DFT results

Formula & Space group & System & Theory & Result & observed \\
\hline
InSe (indium(II) selenide) & R3m & 2D sheet, 2 layers & LDA & electron affinity 4.74 eV & InSe (layered, R3m): electron affinity = 4.45 eV (few layers) \\
NbP & I41md & neutral Nb interstitial, 36-atom cell & optB86b-vdW & calculated gap between filled and empty levels 0.000 eV & - \\
CuPt-type PtAg & - & neutral Pt_Ag, 32-atom cell, Pt-rich & PET-OMat-S (machine-learned potential) & formation energy 0.18 eV & - \\
FePdNi (010) & Imm2 & 8.8 Å film & PBEsol & magnetic moment 1.31 μB/atom & - \\
SiSSe & P3m1 & 2D sheet, 2 layers & CHGNet 0.3.0+D3(BJ) (machine-learned potential) & cleavage energy 0.40 J/m2 & - \\
VN (vanadium mononitride) & P63mc & (11-20) surface plane, 5.9 Å film & PBE & ionization potential 4.43 eV & - \\
BN (boron nitride) & P-6m2 & - & PW91 & electron effective mass 0.85 m_e & - \\
Ga2TiO5 & C2/c & neutral V_Ga, 32-atom cell, from the pure elements & SevenNet-l3i5 (machine-learned potential) & formation energy 8.02 eV & - \\